[LDA] monoclinic Ni2CuAg5 (space group P2/m): density of states within about 0.4 eV of the Fermi level = 0.707 states/eV per atom, largest spin moment on one atom = 0.002 μB
[PET-MAD-S 1.6 (machine-learned potential)] cubic Ti3Sn (space group Pm-3m), +1% uniaxial strain along [111], other dimensions held (remark: without LO-TO splitting): highest zone-center phonon = 252 cm⁻¹
[HSEsol] orthorhombic CoAg5 (space group Cmmm) (remark: not the ground state): magnetic moment = 0.3 μB per atom
[LDA] trigonal B2NP (space group P3m1): volume = 9 Å³ per atom
[PBEsol] InAlN2 (space group P3m1), +1% uniaxial strain along [0001]: electron effective mass = 0.14 electron masses
[r2SCAN+D4] triclinic CuAlCOCl4 (space group P-1), +0.5% uniaxial strain along [100]: volume = 23 Å³ per atom; vs measured: unstrained CuAlCOCl4 (P-1): volume = 24.41 Å³/atom (298 K, diffraction)
[PBEsol] orthorhombic Ga3AlNP3 (space group Pmm2): lowest optical phonon at the zone centre (negative if imaginary) = 81.74 cm⁻¹
[HSE06] orthorhombic PtRh3 (space group Cmmm), on the lattice of PtPd3: density of states within about 0.2 eV of the Fermi level = 0.982 states/eV per atom, mean Fermi velocity = 5.814 10⁵ m/s
[HSEsol] SnCl3 (space group C2/m): calculated band gap = 3.7 eV
[HSE06] Cd2Ga2O5 (space group R3m): calculated band gap = 1.5 eV
[BLYP] hexagonal MgBe3O4 (space group P63mc): electron effective mass = 0.53 electron masses
[r2SCAN] monoclinic SnSe2O6 (space group P21/c), +2.4% biaxial strain in the (100) plane: lowest optical phonon at the zone centre (negative if imaginary) = 24.63 cm⁻¹